crystal; symmetry; system; experiment; method; remark; result
WMoSTe₃; P3m1; ε_biax = +1% in the (0001) plane; -; rev-vdW-DF2; without LO-TO splitting; highest optical phonon frequency at Γ 385 1/cm
MgZnSe₂; P3m1; ε_biax = -1.6% in the (0001) plane; -; PBE0@PBE; -; calculated VBM–CBM gap 3.42 eV
CrSSe; P3m1; ε_biax = -1.5% in the (0001) plane; -; DFT (LDA); -; magnetization M 0.70 μB/atom
InScO₃; P3m1; fixed YScO₃ cell; -; PBE0; -; calculated Eg^dir 3.779 eV
Cd₂SSe; P3m1; +1.5% [0001] uniaxial strain, lateral dimensions fixed; -; MACE-MPA-0+D3(BJ) (machine-learned potential); -; lowest Γ-point phonon frequency excluding acoustic modes (imaginary reported as negative) 34.79 1/cm
Na₂MgSn; P6₃/mmc; +2% [0001] uniaxial strain, lateral dimensions fixed; -; DFT-PBEsol; -; "mean nearest-neighbour (NN) spacing 3.111 Å; d_min(Mg–first shell) 2.898 Å; maximum first-shell bond length around magnesium 2.898 Å"
NbMo₃N₄; P-6m2; -; -; revPBE; doubtful: it includes the strain energy of another functional's geometry; heat of formation -0.43 eV/atom
scandium mononitride (ScN); P6₃/mmc; at 10 GPa; ScN (Fm-3m): highest zone-centre phonon = 340.7 cm⁻¹ (film, spectroscopic ellipsometry); PET-OMAD-S (machine-learned potential); without LO-TO splitting; highest optical phonon frequency at Γ 560 1/cm
Al₄PAsSb₂; Cm; -; -; r²SCAN+rVV10; -; directionally averaged hole effective mass (harmonic mean) 0.251 m₀
MnPbSTe; R3m; -; -; MACE-MPA-0 (machine-learned potential); "not the ground state; doubtful: it relaxed to a cell whose proportions differ from the given one's by over 8%"; lowest Γ-point phonon frequency excluding acoustic modes (imaginary reported as negative) 47.19 1/cm
ZrTiNb2N4; R3m; +1% biaxial strain in the (0001) plane; -; optB88-vdW; -; density of states within about 0.2 eV of the Fermi energy 0.406 states/eV per atom
InGaAl2N4; Cm; +1.5% uniaxial strain along [001]; -; PBE+D4; -; "energy relative to the unstrained structure 2.239 meV atom⁻¹; uniaxial stress σ (positive in tension) 3.874 GPa"
TlBiOSe; P4/mmm; -; -; DFT-r2SCAN; doubtful; "density of states within about 0.2 eV of the Fermi energy 0.635 states/eV per atom; average electron speed at the Fermi level 4.469 10⁵ m/s"
rock-salt titanium mononitride; Fm-3m; ε_biax = -0.75% in the (110) plane; -; PET-OMat-S (machine-learned potential); without LO-TO splitting; highest optical phonon frequency at Γ 509 1/cm
3C-aluminum nitride; -; -; band gap = 5.4 eV (zincblende, indirect); GW (G0W0@LDA); -; calculated VBM–CBM gap 4.86 eV
Al₂AsSb; R3m; ε_biax = +1% in the (11-20) plane; -; DFT-PBE; -; "unit-cell edge length a 4.257 Å; unit-cell edge length c 20.96 Å; mass density 3.825 g/cm³; mean nearest-neighbour (NN) spacing 2.553 Å; d_min(As–first shell) 2.504 Å; maximum first-shell bond length around arsenic 2.577 Å"
face-centered cubic metallic rhodium; -; -; band gap = 0 eV (a metal, no gap); PBE+rVV10L; -; calculated VBM–CBM gap 0.00 eV
BiSbS₃; -; free-standing 2D crystal, fixed BiSbSe₃ cell; -; MACE-MPA-0+D3(BJ) (machine-learned potential); without LO-TO splitting; highest optical phonon frequency at Γ 300 1/cm
4H-silicon carbide; -; ε_biax = -1.5% in the (0001) plane; unstrained SiC (4H polytype, P63mc): band gap = 3.26 eV; GW (G0W0@PBE); -; calculated VBM–CBM gap 2.95 eV
Ge₅Si₃; P3m1; -0.5% uniaxial strain parallel to [11-20]; -; PET-OMAD-S (machine-learned potential); -; "energy relative to the unstrained structure 0.216 meV atom⁻¹; uniaxial stress σ (positive in tension) -0.618 GPa"
KNiS₆I; P312; -; -; MACE-MPA-0 (machine-learned potential); "doubtful: it relaxed to a cell whose proportions differ from the given one's by over 8%; without LO-TO splitting"; highest optical phonon frequency at Γ 545 1/cm
diarsenic trioxide (As₂O₃); -; free-standing 2D crystal; -; DFT-r2SCAN; -; calculated Eg^dir 4.824 eV
CoIrGe2Si2; R-3m; -; -; DFT-PBEsol; -; atomic volume 14.8 A^3/atom
Ca2CrNiO6; P4/mmm; -; -; BLYP; doubtful: it includes the strain energy of another functional's geometry; heat of formation -2.15 eV/atom
MnCuTe₂; P-3m1; -; -; DFT-PBE; doubtful; "average electron speed at the Fermi level 4.759 10⁵ m/s; spin polarisation of the electronic states near the Fermi level 21.49 %"
pyrite-type silicon diarsenide; -; -; -; PET-OMAD-S (machine-learned potential); -; "longitudinal sound speed in the polycrystalline material 5.384 km s⁻¹; aggregate shear-wave velocity VS 3.132 km s⁻¹; elastic-constant Debye temperature TD 392.8 K"
AuInO₂; R-3m; -3% [11-20] uniaxial strain, lateral dimensions fixed; -; DFT-r2SCAN; -; "energy relative to the unstrained structure 8.547 meV atom⁻¹; uniaxial stress σ (positive in tension) -6.021 GPa"
La2CoSnO6; Fm-3m; at 10 GPa; -; DFT-PBE; -; "unit-cell edge length a 7.836 Å; mass density 7.612 g/cm³; mean nearest-neighbour (NN) spacing 2.085 Å"
Pb₂TiSnO₆; P4mm; -; -; DFT-r2SCAN; -; directionally averaged hole effective mass (harmonic mean) 0.702 m₀
C15 ZrV₂; -; ε_biax = -1.2% in the (001) plane; -; MACE-MPA-0 (machine-learned potential); without LO-TO splitting; highest optical phonon frequency at Γ 147 1/cm
Nb₄BPTe₂; P-3m1; ε_biax = +1.5% in the (0001) plane; -; DFT-PBE; -; "unit-cell edge length a 3.662 Å; unit-cell edge length c 12.64 Å; mass density 7.562 g/cm³; mean nearest-neighbour (NN) spacing 2.528 Å; d_min(P–first shell) 2.436 Å; maximum first-shell bond length around phosphorus 2.436 Å"
Cd4SSeTe2; P3m1; -; -; MACE-MPA-0 (machine-learned potential); without LO-TO splitting; highest optical phonon frequency at Γ 241 1/cm